First-principles data

Crystal, Symmetry, Case, Theory, Remark, Volume [Å³/atom], experimental value
LaYPd2, #123, -, PET-OMat-S (machine-learned potential), -, 23, -
CuAg2C3N3S3, #8, +1.2% (001) biaxial strain, HSE12s, -, 22, -
TaNiSi, #216, at 15 GPa, LAK, -, 14, -
ordered In0.25Ga0.75N, #38, -2% (001) biaxial strain, DFT (r2SCAN), -, 12, -
TaMo5, #65, at 15 GPa, DFT-PBEsol, -, 15, -
TaAs, #109, +0.5% strain applied along the [001] axis, HISS, -, 17, -
β-Sn, I41/amd, -, LDA+SOC, -, 26, volume = 27.05 Å³/atom (diffraction)
Sn2SSeTe2, #156, -, rVV10, doubtful: it relaxed to a cell whose proportions differ from the given one's by over 8%, 29, -
Al4NP2As, Pmm2, +0.5% uniaxial strain along [001], GFN1-xTB (tight binding), -, 19, -
NiAs-type SnCu, #194, -, SCAN, -, 18, volume = 19.33 Å³/atom (diffraction)
cubic KZnF3, -, at 15 GPa, DFT-PBEsol, -, 12, KZnF3 (Pm-3m) at ambient pressure: volume = 13.29 Å³/atom (diffraction)
MgZnSSe, #115, -, N12, -, 22, -